PBEsol run on glaserite-type K1.5Na0.5CrO4 finished: wavenumber of the lowest-lying optical phonon at the Brillouin zone centre (negative if imaginary) = 17.69 cm-1, one-third of the trace of the high-frequency dielectric tensor = 2.849, isotropically averaged refractive index n(λ → ∞) = 1.688, n_e − n_o = 0.012 [lab value: refractive index = 1.7278 (hexagonal, at 589 nm, in the basal plane)]
PBEsol run on TaNb3O8 (space group Cmmm), -0.5% uniaxial strain along [001] finished: maximum first-shell bond length around niobium = 2.075 Å, mean lateral strain ε_lat = 0.157 %
MACE-MPA-0 (machine-learned potential) run on CrSn2 (space group P6422, No. 181) (remark: not the ground state) finished: wavenumber of the lowest-lying optical phonon at the Brillouin zone centre (negative if imaginary) = 29.91 cm-1
PET-OMAD-S (machine-learned potential) run on 8H-SiC, (0001) biaxial strain, ε = -1% finished: mean atomic volume = 10.2 Å^3/atom [lab value: unstrained SiC (8-layer polytype, P63mc): volume = 10.34 Å³/atom (diffraction)]